{"formula": "NiFe5O9", "sg": "P-1", "xc": "r2SCAN+U", "calculated minimum direct energy gap [eV]": 0.37}
{"formula": "K4Sn2GeSi", "sg": "I-4", "xc": "hybrid DFT (HSE06)", "calculated minimum direct energy gap [eV]": 1.51, "calculated band gap including spin-orbit coupling [eV]": 1.37}
{"formula": "BN", "sg": "P63/mmc", "xc": "hybrid DFT (HSE06)", "calculated minimum direct energy gap [eV]": 5.18, "experimental value": "BN (hexagonal (h-BN), P63/mmc): smallest direct gap = 6.45 eV (film, doped, 300 K, photocurrent excitation spectroscopy)"}
{"formula": "Ba2BiAlO6", "sg": "P63mc", "xc": "hybrid DFT (HSE06)", "calculated minimum direct energy gap [eV]": 1.91, "calculated band gap including spin-orbit coupling [eV]": 1.95}
{"formula": "Na22Ge8Se7", "sg": "P-3", "xc": "hybrid DFT (HSE06)", "calculated minimum direct energy gap [eV]": 1.82, "calculated band gap including spin-orbit coupling [eV]": 1.81}
{"formula": "Li3SbTe3", "sg": "P213", "xc": "hybrid DFT (HSE06)", "calculated minimum direct energy gap [eV]": 1.83, "calculated band gap including spin-orbit coupling [eV]": 1.64}
{"formula": "Ba3ZnO4", "sg": "R-3c", "xc": "hybrid DFT (HSE06)", "calculated minimum direct energy gap [eV]": 3.50}
{"formula": "LaUO4", "sg": "I41/amd", "xc": "hybrid DFT (HSE06)", "calculated minimum direct energy gap [eV]": 2.72}
{"formula": "CaCdBe(SO4)F4", "sg": "Pmma", "xc": "hybrid DFT (HSE06)", "calculated minimum direct energy gap [eV]": 5.97}
{"formula": "Ca2Mg2Zn4As2Te3Se2", "sg": "R3m", "xc": "r2SCAN+rVV10", "calculated minimum direct energy gap [eV]": 1.00}
{"formula": "Cs2LiAlAs2", "sg": "Pmma", "xc": "hybrid DFT (HSE06)", "calculated minimum direct energy gap [eV]": 0.66, "calculated band gap including spin-orbit coupling [eV]": 0.38}
{"formula": "BiGaO4", "sg": "Cmmm", "xc": "hybrid DFT (HSE06)", "calculated minimum direct energy gap [eV]": 0.85}
{"formula": "AlP", "sg": "P4/nmm", "xc": "hybrid DFT (HSE06)", "calculated minimum direct energy gap [eV]": 1.36, "experimental value": "AlP (zincblende, F-43m): smallest direct gap = 3.62 eV (300 K, excitonic gap, photoluminescence)"}
{"formula": "BeO", "sg": "F-43m", "xc": "hybrid DFT (HSE06)", "calculated minimum direct energy gap [eV]": 9.47, "experimental value": "BeO (P63mc): band gap = 10.5 eV (300 K, average over anisotropy)"}
{"formula": "NdBCSe", "sg": "Cmce", "xc": "r2SCAN+rVV10", "remark": "4f levels left out", "calculated minimum direct energy gap [eV]": 0.27}
{"formula": "LuHfTaO6", "sg": "Pna21", "xc": "hybrid DFT (HSE06)", "calculated minimum direct energy gap [eV]": 6.12, "density [g cm⁻³]": 9.51}